DFT results

tetragonal ZnLiZrSc in P4mm | DFT-PBEsol | lowest optical phonon frequency at Γ (imaginary shown as negative): 123.1 cm-1
InGaAlP3 in P3m1, +0.5% biaxial strain in the (0001) plane | DFT-PBEsol | strain energy per atom: 0.524 meV per atom | average of the two in-plane principal stresses (tension taken as positive): 0.819 GPa
triclinic In2AgCuSe2Te2 in P1, +1.5% shear strain between [010] and [100] | MACE-MPA-0 (machine-learned potential) | lowest optical phonon frequency at Γ (imaginary shown as negative): 39.94 cm-1
orthorhombic NiLaC2 in Amm2 | vdW-DF-C09 | average DOS within approximately ±0.2 eV of the Fermi level: 0.524 states/eV per atom | mean Fermi velocity ⟨vF⟩: 2.916 10⁵ m/s
hexagonal BBr3 in P63/m, at 2 GPa | DD-PBE0 | theoretical energy gap: 5.96 eV
pyrite-type PbO2 in Pa-3 | DFT (LDA) | lowest optical phonon frequency at Γ (imaginary shown as negative): 38.86 cm-1
rhombohedral Zn5CdS6 in R3m | DFT-HSE06 | theoretical minimum direct energy gap: 2.772 eV
rhombohedral IrLa2Te in R-3m | PET-OMat-S (machine-learned potential) (remark: without LO-TO splitting) | highest phonon wavenumber at q = 0 (without LO–TO splitting): 145 cm-1
A-type La2O3 | r2SCAN+D3(BJ) | theoretical energy gap: 4.23 eV [lab value: band gap = 5.4 eV (single crystal, optical absorption edge)]
SrCa2AgN in P4/mmm | PET-OMAD-S (machine-learned potential) | bulk elastic modulus: 46 GPa
orthorhombic Au2Cs3Br in Immm, at 2 GPa | r2SCANh | theoretical energy gap: 3.13 eV
In2Al3P5 in I-4m2, at 2 GPa | DFT-PBEsol | cell volume per atom: 21.8 A^3/atom
hexagonal GaAlCo3Sr in P63/mmc | DFT-PBEsol | cell volume per atom: 15.2 A^3/atom
TiBiS2 in P-6m2, +5.4% shear strain between [11-20] and [0001] | DFT-PBEsol | average DOS within approximately ±0.2 eV of the Fermi level: 0.663 states/eV per atom | mean Fermi velocity ⟨vF⟩: 4.279 10⁵ m/s | near-EF spin polarization: -3.44 % | largest local spin magnetic moment μ_spin: 0.249 μ_B | strain energy per atom: 1.187 meV per atom | shear stress σs: 0.365 GPa
trigonal CuAg2Pt3 in P-3m1 | DFT-HSE06 | bulk elastic modulus: 182 GPa
orthorhombic Nb2CSi in Pmm2 | LAK | average DOS within approximately ±0.2 eV of the Fermi level: 0.657 states/eV per atom | mean Fermi velocity ⟨vF⟩: 2.595 10⁵ m/s
monoclinic Sn2TaZrS4Se4 in C2/m | DFT-r2SCAN | theoretical energy gap: 0.00 eV
Ge2SnS2Se in P3m1 | PET-OMat-S (machine-learned potential) | G_VRH: 19.26 GPa | polycrystalline Young's modulus (Hill): 48.71 GPa | elastic stiffness c11: 76.78 GPa | elastic stiffness c12: 21.89 GPa | elastic stiffness c13: 26.80 GPa | elastic stiffness c33: 32.77 GPa
tetragonal AlGa2Ti in I-4m2 | SevenNet-l3i5 (machine-learned potential) | enthalpy of formation: -0.44 eV per atom
SiGe in Pmma, at 3 GPa | DFT-HSE06 | theoretical minimum direct energy gap: 1.144 eV
trigonal Hg3MgS4 in P3m1, +4.5% shear strain between [1-100] and [0001] | DFT (LDA) (remark: doubtful: the gap is so narrow that the bands may be crossed or inverted) | theoretical energy gap: 0.03 eV
tetragonal LuFr3F6 in I4/m | DFT-r2SCAN | enthalpy of formation: -3.50 eV per atom
In3GaP3As in Pm, -2.25% biaxial strain in the (001) plane | TM (remark: doubtful: the cell isn't fully relaxed) | strain energy per atom: 10.21 meV per atom | average of the two in-plane principal stresses (tension taken as positive): -2.943 GPa
LaPdGa3 in I4mm | SCAN (remark: doubtful: it includes the strain energy of another functional's geometry) | enthalpy of formation: -0.86 eV per atom
kesterite-type MnCu2GeS4 | DFT-r2SCAN (remark: doubtful: two programs disagree under PBEsol) | me*: 0.33 mₑ
tetragonal Ni2PtSc3 in P4/mmm | DFT-PBEsol | cell volume per atom: 15.9 A^3/atom
orthorhombic GaIn4N5 in Imm2 | vdW-DF3-opt2 | theoretical energy gap: 0.00 eV [lab value: Ga0.2In0.8N (alloy, P63mc): band gap = 0.98 eV (film, 10 K, photoluminescence)]
tetragonal Al5P2AsSb2 in I-4m2 | AM05+SOC | theoretical minimum direct energy gap: 0.614 eV
monoclinic MgBaB2O5 in C2 | DFT-r2SCAN | cell volume per atom: 13.1 A^3/atom
orthorhombic InRbCsBr5 in Pmmm | WC (remark: doubtful: it includes the strain energy of another functional's geometry) | energy of mixing ΔE_mix (reference states: Cs2InBr5 and Rb2InBr5, both in space group P4/mmm): 0.050 meV per atom
monoclinic Sc3AsS2Se4 in Cm, +2.25% uniaxial strain along [010], other dimensions held | DFT-r2SCAN | theoretical energy gap: 1.12 eV
cubic CuNaK2F6 in Fm-3m | WC (remark: doubtful: it includes the strain energy of another functional's geometry) | enthalpy of formation: -2.28 eV per atom